Computed values

| crystal | symmetry | system | expt. | functional | remark | result |
|---|---|---|---|---|---|---|
| α-CsCl | - | +0.75% biaxial strain in the (110) plane | unstrained CsCl (Pm-3m): band gap 8.3 eV | HSE06@PBE | - | calculated lowest direct band-gap energy E_dir 6.231 eV |
| rock salt MgS | - | +1.5% biaxial strain in the (001) plane | - | BLYP+D3 | - | calculated lowest direct band-gap energy E_dir 3.484 eV |
| Ga₂SbCl | P-6m2, no. 187 | - | - | PET-OMAD-S (machine-learned potential) | doubtful: it includes the strain energy of another functional's geometry | formation energy from the elements -0.16 eV atom⁻¹ |
| Cr₅P₄I₄ | P3m1, no. 156 | +3% biaxial strain in the (0001) plane | - | DFT (r2SCAN) | - | electronic density of states near the Fermi level (within about 0.4 eV) 0.247 states/eV per atom; spin polarisation near the Fermi level 72.61 %; maximum local spin moment 3.211 Bohr magnetons |
| CsCl-type BeCo | - | - | - | DFT (PBE) | without LO-TO splitting | highest optical phonon frequency at Γ 523 cm⁻¹ |
| ZrWNi | Imma, no. 74 | spins alternating (110) planes | - | DFT (PBE) | - | V/N 16.5 Å^3/atom |
| InAlPAs | P3m1, no. 156 | -0.5% biaxial strain in the (0001) plane | - | SevenNet-0+D3(BJ) (machine-learned potential) | - | softest optical mode frequency at q = 0 (negative if unstable) 64.04 cm⁻¹ |
| MgSc₂V₂Cd | Cmmm, no. 65 | +2.4% biaxial strain in the (001) plane | - | DFT (PBEsol) | - | strain energy per atom 4.233 meV atom⁻¹; mean in-plane stress σ∥ (positive = tensile) 1.470 GPa |
| ordered Hg₀.₂₅Zn₀.₇₅S | P3m1, no. 156 | +1.5% biaxial strain in the (0001) plane | - | DFT (PBEsol) | - | electron effective mass 0.11 m_0 |
| Ba₂LaTaO₆ | R-3, no. 148 | - | - | WC | - | calculated bandgap 3.70 eV |
| Co₂HfSi₂ | I4/mmm, no. 139 | +1.6% biaxial strain in the (001) plane, other dimensions held | - | DFT (PBE) | - | electronic density of states near the Fermi level (within about 0.2 eV) 0.599 states/eV per atom; strain energy per atom 8.911 meV atom⁻¹; mean in-plane stress σ∥ (positive = tensile) 6.314 GPa |
| TaSe₂ | R-3m, no. 166 | on the lattice of TaS2 | - | vdW-DF2 | without LO-TO splitting | highest optical phonon frequency at Γ 253 cm⁻¹ |
| Sc₂TaVAl₂As₂ | Pm, no. 6 | at 3 GPa | - | DFT (PBEsol) | - | maximum distance from V to its first-shell neighbors 2.857 Å; relative change in volume ΔV/V0 -2.319 % |
| HfPtS₄ | P2/m, no. 10 | - | - | HSE03 | - | calculated bandgap 1.16 eV |
| La4Ni3O8 | I4/mmm | +1% biaxial strain in the (100) plane | - | DFT (PBE) | doubtful | magnetization M 0.13 μB/atom |
| BN | Fmm2, no. 42 | - | - | DFT (PBE) | doubtful: it includes the strain energy of another functional's geometry | E − E(R3m) -0.18 meV atom⁻¹ |
| TaAlCo₆ | P-6m2, no. 187 | - | - | MS2 | - | magnetization M 0.79 μB/atom |
| MgZn₅O₆ | Cm, no. 8 | - | - | HSE06@PBE | - | calculated lowest direct band-gap energy E_dir 2.806 eV |
| AlB₃N₄ | Pmm2, no. 25 | at 8 GPa | - | PBE+D3(BJ) | - | electron effective mass 0.58 m_0 |
| rutile TiO₂ | P4₂/mnm, no. 136 | +2% uniaxial strain along [001] | unstrained TiO2 (P42/mnm): volume 10.39 Å³/atom (diffraction) | rSCAN | - | V/N 10.5 Å^3/atom |
| Ti₃Ni₄ | R-3, no. 148 | +3.38% shear strain between [11-20] and [1-100] | - | DFT (PBEsol) | - | electronic density of states near the Fermi level (within about 0.4 eV) 0.895 states/eV per atom; strain energy per atom 1.884 meV atom⁻¹; shear stress 1.372 GPa |
| Pd | Fm-3m | - | shear modulus 48.1 GPa (293 K), Young's modulus 121 GPa, C11 227 GPa (cubic, single crystal, 298 K, adiabatic), C12 176 GPa (single crystal, 300 K) | DFT (PBE) | - | electronic density of states near the Fermi level (within about 0.2 eV) 2.243 states/eV per atom; avg. Fermi velocity vF 2.796 10⁵ m/s; Hill-averaged shear modulus GH 43.73 GPa; VRH-averaged elastic modulus E 120.8 GPa; C11 202.8 GPa; C12 153.6 GPa |
| Nb2S5 | I4/mmm | at 2 GPa | - | DFT (PBEsol) | - | calculated bandgap 0.00 eV |
| RbAu₃PI | P3m1, no. 156 | - | - | PET-OMat-S (machine-learned potential) | - | softest optical mode frequency at q = 0 (negative if unstable) 28.39 cm⁻¹ |
| Cu | Fm-3m, no. 225 | - | bulk modulus 137.8 GPa | DFT (PBEsol) | - | bulk modulus 166 GPa |
| CuP₂ | P2₁/c, no. 14 | +1% biaxial strain in the (010) plane | - | DFT (PBE) | - | strain energy per atom 1.237 meV atom⁻¹ |
| MgAlSe₂I | P2/m, no. 10 | - | - | DFT (PBEsol) | - | calculated lowest direct band-gap energy E_dir 1.357 eV |
| BaCaTi2O6 | Pmm2 | - | - | DFT (PBE) | doubtful | electron effective mass 0.72 m_0 |
| ordered Sn₀.₅Ge₀.₅Te | P4/mmm, no. 123 | - | - | DFT (r2SCAN) | - | lattice parameter a 4.371 Å; unit cell dimension c 6.181 Å; density 6.278 g/cm³; avg. NN distance rNN 3.090 Å |
| Sc₂TiGeO₇ | Cmc2₁, no. 36 | - | - | DFT (PBE) | - | electron effective mass 2.42 m_0 |
| ReCuPt₄Ga₂ | R-3m, no. 166 | - | - | PET-OMat-S (machine-learned potential) | - | V/N 15.1 Å^3/atom |
| ordered MoSe₀.₅Te₁.₅ | P3m1, no. 156 | +1.5% biaxial strain in the (0001) plane | - | hybrid DFT (HSE06) | - | calculated bandgap 0.78 eV |